Calculated properties

* CrHfN₂ (No. 123): PET-OMat-S (machine-learned potential) elastic constant C44 92.01 GPa, Poisson's ratio (Hill average) 0.256, longitudinal speed of sound in a polycrystal 6.197 km/s, transverse speed of sound in a polycrystal 3.547 km/s, elastic Debye temperature 534.3 K
* bismuth nickelate (No. 161): MACE-MPA-0 (machine-learned potential) (remark: doubtful: it relaxed to a cell whose proportions differ from the given one's by over 8%) elastic constant C44 70.46 GPa
* Li3SI (R3): PET-MAD-S 1.6 (machine-learned potential) elastic constant C44 13.10 GPa, Poisson's ratio (Hill average) 0.265, longitudinal speed of sound in a polycrystal 3.933 km/s, transverse speed of sound in a polycrystal 2.224 km/s, elastic Debye temperature 265.9 K
* CaMg2 (P63/mmc): PET-OMat-S (machine-learned potential) elastic constant C44 11.49 GPa, Poisson's ratio (Hill average) 0.299, longitudinal speed of sound in a polycrystal 5.236 km/s, transverse speed of sound in a polycrystal 2.805 km/s, elastic Debye temperature 306.4 K; vs experiment: C44 19.3 GPa (single crystal, single-crystal measurement), Poisson's ratio 0.22 (single crystal, from measured single-crystal elastic constants), Debye temperature 426 K (from elastic constants)
* Ga5Al3N3As5 (P3m1): PET-OMAD-S (machine-learned potential) elastic constant C44 37.24 GPa
* AlGaPt (No. 166): PET-OMat-S (machine-learned potential) elastic constant C44 20.62 GPa
* Fe₂Y (No. 194): SevenNet-l3i5 (machine-learned potential) elastic constant C44 30.26 GPa
* LiAg (No. 123): PET-OMat-S (machine-learned potential) elastic constant C44 27.50 GPa, Poisson's ratio (Hill average) 0.363
* Al₂Pt₈Te (No. 123): SevenNet-0 (machine-learned potential) elastic constant C44 8.60 GPa
* Sn₃SSe₂ (No. 164), on the lattice of Pb3SSe2: MACE-MPA-0 (machine-learned potential) elastic constant C44 25.11 GPa, Poisson's ratio (Hill average) 0.256, longitudinal speed of sound in a polycrystal 3.376 km/s, transverse speed of sound in a polycrystal 1.933 km/s, elastic Debye temperature 207.6 K
* chalcopyrite MgSiAs2 (I-42d): PET-OMAD-S (machine-learned potential) elastic constant C44 37.75 GPa, Poisson's ratio (Hill average) 0.327, longitudinal speed of sound in a polycrystal 5.030 km/s, transverse speed of sound in a polycrystal 2.548 km/s, elastic Debye temperature 297.4 K
* Al₄YN₅ (No. 166): PET-OMat-S (machine-learned potential) elastic constant C44 141.7 GPa, Poisson's ratio (Hill average) 0.226, longitudinal speed of sound in a polycrystal 9.279 km/s, transverse speed of sound in a polycrystal 5.519 km/s, elastic Debye temperature 855.0 K
* KLaNb2O6 (P4/mmm): MACE-MPA-0 (machine-learned potential) elastic constant C44 46.54 GPa
* Mg4GeSiO8 (F-43m): r2SCAN elastic constant C44 130.5 GPa, Poisson's ratio (Hill average) 0.236, longitudinal speed of sound in a polycrystal 9.233 km/s, transverse speed of sound in a polycrystal 5.427 km/s, elastic Debye temperature 839.9 K
* rock-salt zirconium nitride (No. 225): PBEsol elastic constant C44 121.8 GPa, Poisson's ratio (Hill average) 0.253, longitudinal speed of sound in a polycrystal 8.079 km/s, transverse speed of sound in a polycrystal 4.649 km/s, elastic Debye temperature 675.5 K; vs experiment: C44 138 GPa (295 K, neutron scattering), Poisson's ratio 0.25, Debye temperature 515 K (calorimetric, heat capacity)
* Ag₂CaGeO₄ (No. 121): MACE-MPA-0 (machine-learned potential) elastic constant C44 7.38 GPa, Poisson's ratio (Hill average) 0.422, longitudinal speed of sound in a polycrystal 4.092 km/s, transverse speed of sound in a polycrystal 1.500 km/s, elastic Debye temperature 200.8 K
* Fe₃RuSi₄ (No. 146): PET-OMat-S (machine-learned potential) elastic constant C44 111.8 GPa, Poisson's ratio (Hill average) 0.263, longitudinal speed of sound in a polycrystal 7.323 km/s, transverse speed of sound in a polycrystal 4.151 km/s, elastic Debye temperature 606.7 K
* ZrTi2N2O (I4mm): MACE-MPA-0 (machine-learned potential) elastic constant C44 69.05 GPa, Poisson's ratio (Hill average) 0.347, longitudinal speed of sound in a polycrystal 7.859 km/s, transverse speed of sound in a polycrystal 3.804 km/s, elastic Debye temperature 575.7 K
* Ba₂CsAsBr₂ (No. 187): PET-OMAD-S+D3(BJ) (machine-learned potential) elastic constant C44 16.20 GPa
* In₃As₂Sb (No. 156): PET-OMat-S (machine-learned potential) elastic constant C44 18.06 GPa
* Cd₇S₄Se₃ (No. 160): PET-MAD-S 1.6+D3(BJ) (machine-learned potential) elastic constant C44 12.42 GPa
* MoSiC₂ (No. 186): PET-MAD-S 1.6 (machine-learned potential) elastic constant C44 72.21 GPa
* Ga₃InAl₂N₆ (No. 157): PET-OMat-S (machine-learned potential) elastic constant C44 91.08 GPa, Poisson's ratio (Hill average) 0.242, Vickers hardness (empirical estimate) 15.60 GPa, longitudinal speed of sound in a polycrystal 7.539 km/s, transverse speed of sound in a polycrystal 4.396 km/s, elastic Debye temperature 634.8 K
* CuRuWTi (No. 99): PET-OMat-S (machine-learned potential) elastic constant C44 93.79 GPa, Poisson's ratio (Hill average) 0.389